{"compound": "AcPt2Al3", "space_group": "C2/m", "method": "r2SCAN", "ρ_calc [g/cc]": 9.83, "energy relative to competing phases [meV atom⁻¹]": 20, "atomisation energy per atom [eV/atom]": 5.35, "total DOS at the Fermi energy [per eV per atom]": 0.43}
{"compound": "MnS", "space_group": "P63/mmc", "experimental value": "MnS (F-43m): volume = 21.95 Å³/atom (diffraction)", "method": "HSE06", "atomic volume [Å³/atom]": 17.6}